First-principles data

GGA-PBE run on LaAgSb2 (#129) finished: average volume per atom = 27 Å^3/atom
an optimally tuned hybrid with spin-orbit coupling run on AgLuS2 (#166) finished: calculated band gap = 3.3 eV
r2SCAN+rVV10 run on PbV2O6 (#12) finished: E_f = -2.3 eV per atom [experiment: PbV2O6 (Pnma): formation enthalpy -1842 kJ/mol (room-temperature solution calorimetry)]
optB86b-vdW run on AgC2N3 (Cmcm) finished: E_f = 0.4 eV per atom
r²SCAN run on DyZrB4 (#191) finished: average volume per atom = 11 Å^3/atom
r²SCAN run on Ti2MoRh (#225) finished: E_f = -0.5 eV per atom
r²SCAN run on PrB4C2 (#139) finished: E_f = -0.1 eV per atom
the Bethe-Salpeter equation (on r2SCAN's bands) run on Na2SrBe2H8 (#166) finished: S_1 exciton binding energy (BSE) = 0.964 eV, energy offset ΔE of the lowest optically bright exciton from the lowest singlet state = 0.000 meV, total oscillator strength f_tot of the first bright exciton = 4.96 per nm³, oscillator strength f of the lowest-energy bright exciton, maximized over light polarization = 7.4 per nm³, ΔE_ST = 225.0 meV
r2SCAN with independent particles and HSE06's gap run on Ruddlesden-Popper Sr2TiO4 (I4/mmm) finished: IPA optical dielectric constant = 4.21, Abbe number (ν_d) = 24.1, α at λ = 589 nm = 0.00 per μm [experiment: electronic permittivity 4.5 (powder, infrared reflectivity fit)]
r2SCAN+rVV10 run on MgIn2Te4 (#121) finished: calculated Kane parameter E_p for the transition across the lowest direct bandgap = 4.25 eV, calculated absorption onset relative to the band gap = 0.14 eV
HSE run on TlAlF4 (#15) finished: E_f = -3.1 eV per atom
HSE run on RbNa(IO3)2 (#7) finished: calculated band gap = 4.2 eV
r2SCAN+rVV10 run on CsRbS (P4/nmm) finished: pressure coefficient of the mean refractive index = 22.32 10⁻³ per GPa, maximum stress-optic coefficient = 11.72 per TPa, largest longitudinal-mode acousto-optic figure of merit = 13 10⁻¹⁵ s³/kg, max. Brillouin FOM (n⁷p²/ρv) = 153.5 10⁻⁹ m² s/kg
r²SCAN run on KNb5O13 (#57) finished: electron effective mass m* = 2.36 m_e
r2SCAN+rVV10 run on CaAlVO5 (#15) finished: volumetric mass density = 3.60 g/cm³, cohesive energy = 6.24 eV per atom
PET-OMAD run on TiTaW2 (#225) finished: isochoric thermal pressure coefficient γ_V (ML potential, 300 K) = 4.24 MPa/K